Compound, Space group, Case, Theory, Calculated smallest direct gap [eV], measured
InGa4P5, "R3m, #160", at 1 GPa, SCAN, 1.471, -
NaCl-type CuCl, -, -, PBE0, 3.786, CuCl (F-43m): band gap 3.4 eV (4 K)
PbF2, "Fm-3m, #225", -, DFT (LDA), 4.403, "band gap 5.0 eV (CaF2 type, approximate)"
cubic BaTiO3, "Pm-3m, #221", at 4 GPa, DFT-PBE, 1.892, "BaTiO3 (Pm-3m) at ambient pressure: band gap 3.41 eV (thermal gap from high-temperature equilibrium conductivity (above 600 C), conductivity minimum vs PO2)"